Calculated properties

| compound | symmetry | system | theory | volume per atom [Å³/atom] | observed |
|---|---|---|---|---|---|
| KFeBO$_4$ | C2 | - | r2SCAN+U | 14.6 | - |
| PH$_4$Cl$_3$ | Cm | nonmagnetic calculation | r2SCAN+D4 | 17.0 | - |
| CuCoMnF₆ | C2, #5 | - | r2SCAN+U | 11.8 | - |
| Zr$_3$MnSb$_5$ | P6$_3$/mcm | - | r2SCAN | 22.8 | - |
| dicobalt nitride (Co$_2$N) | Pnnm | - | r2SCAN | 9.2 | volume = 9.52 Å³/atom (diffraction) |
| sodium pyrosilicate (Na$_6$Si$_2$O$_7$) | P1 | - | r2SCAN | 12.7 | - |
| Ba$_2$FeZrO$_6$ | Fm-3m | - | r2SCAN+U | 13.6 | - |
| FeHPO$_4$ | P2$_1$ | - | r2SCAN+U+rVV10 | 10.2 | - |
| sodium chromate (Na$_2$CrO$_4$) | Cmcm | - | r2SCAN+U | 13.5 | volume = 13.84 Å³/atom (diffraction) |
| La$_2$CdO$_4$ | C2/m | - | r2SCAN | 17.6 | - |
| EuIrGa$_2$ | Cmcm | - | r2SCAN | 20.0 | - |
| GeHCl3 | Pnma | - | r2SCAN+D4 | 24.8 | - |
| ReP2H8I6 | Fm-3m | - | r2SCAN+rVV10 | 22.6 | - |
| Sr4SeS3 | C2/m | - | r2SCAN+rVV10 | 28.0 | - |
| LiPbLuO$_4$ | Cmc2$_1$ | - | r2SCAN | 12.0 | - |
| iron antimonate (FeSbO$_4$) | Pnc2 | - | r2SCAN+rVV10 | 10.8 | - |
| Bi3Ni2TaO9 | P212121 | - | r2SCAN+U | 12.7 | - |
| LaPaO4 | I41/amd | - | r2SCAN+rVV10 | 13.9 | - |
| sarcopside ferrous phosphate | P2$_1$/c | - | r2SCAN+U | 11.7 | volume = 11.48 Å³/atom (10 K, diffraction) |
| RbK₂BO₃ | Pmmn, #59 | - | r2SCAN | 27.3 | - |
| TmIr$_4$B$_4$ | P4$_2$/nmc | - | PBE | 12.0 | - |
| Li$_4$ZrTiN$_4$ | Cm | - | HSE06 | 9.4 | - |
| NaAlSiS$_4$ | I-4 | - | HSEsol | 23.2 | - |
| Ni$_2$PtO$_4$ | Cmmm | - | PBE+U | 11.5 | - |
| TcRhGeAs | P2$_1$/m | - | r2SCAN | 15.3 | - |
| AlSeBr | P3m1 | - | r2SCAN+D4 | 27.6 | - |
| KLaEuF₆ | P6̄, #174 | - | r2SCAN | 15.2 | - |
| MgFe$_2$As$_2$ | P-4m2 | - | r2SCAN | 19.9 | - |
| technetium mononitride (TcN) | P6$_3$/mmc | - | r2SCAN | 9.6 | - |
| CsInTe2 | C2/c | - | r2SCAN | 45.5 | - |
| HAsO3 | P1 | - | r2SCAN | 12.0 | - |
| PtIn$_2$Br$_6$ | Fm-3m | - | r2SCAN+rVV10 | 29.2 | - |